First-principles data

Ru<sub>2</sub>LaKO<sub>6</sub> (P4/mmm) by MACE-MPA-0 (machine-learned potential) -> softest optical mode frequency at q = 0 (negative if unstable) 40.86 cm⁻¹
RuCo<sub>2</sub>Si (Fm-3m) by PBE -> magnetic moment 1.0 μB/atom
wurtzite SiGe (P63mc), +2% uniaxial strain along [1-100], other dimensions held by LDA -> calculated minimum direct band gap 0.324 eV
TaInBa<sub>2</sub>O<sub>6</sub> (P4/mmm), -1.5% biaxial strain in the (110) plane by PBE (remark: doubtful) -> hole effective mass m<sub>h</sub>* harmonically averaged over directions 0.641 m0
Sn<sub>6</sub>Mn<sub>6</sub>Hf (P6/mmm) by r2SCAN (remark: doubtful: it includes the strain energy of another functional's geometry) -> heat of formation -0.1 eV per atom
Zn<sub>2</sub>HgCd<sub>3</sub>S<sub>6</sub> (P3m1), on the lattice of Cd3HgZn2Se6 by LDA -> calculated minimum direct band gap 0.167 eV
corundum-type In<sub>2</sub>S<sub>3</sub> by PBE (remark: without LO-TO splitting) -> maximum zone-center phonon frequency (no LO-TO splitting) 319 cm⁻¹; vs experiment: In2S3 (beta, I41/amd): highest zone-centre phonon 368 cm⁻¹ (300 K, Raman)
Zr2Br5Cl3 (P1), +2.4% biaxial strain in the (010) plane, other dimensions held by LDA (remark: doubtful) -> hole effective mass m<sub>h</sub>* harmonically averaged over directions 1.500 m0
Zr<sub>2</sub>SeTe<sub>3</sub> (Pm), on the lattice of Mo2SeTe3 by r2SCAN+D3(BJ) -> density of electronic states g(E) within roughly 0.4 eV on either side of the Fermi level 0.408 states/eV per atom
Se (P3<sub>1</sub>21) by LDA -> K<sub>0</sub> 39 GPa; vs experiment: Se (phase not stated): bulk modulus 9.1 GPa (measurement temperature between 1 and 300 K)
Cr<sub>2</sub>NaF<sub>7</sub> (C2/c) by r2SCAN -> largest atomic spin magnetic moment 2.840 μB
α-Sn (Fd-3m) by AM05 -> density of electronic states g(E) within roughly 0.2 eV on either side of the Fermi level 0.068 states/eV per atom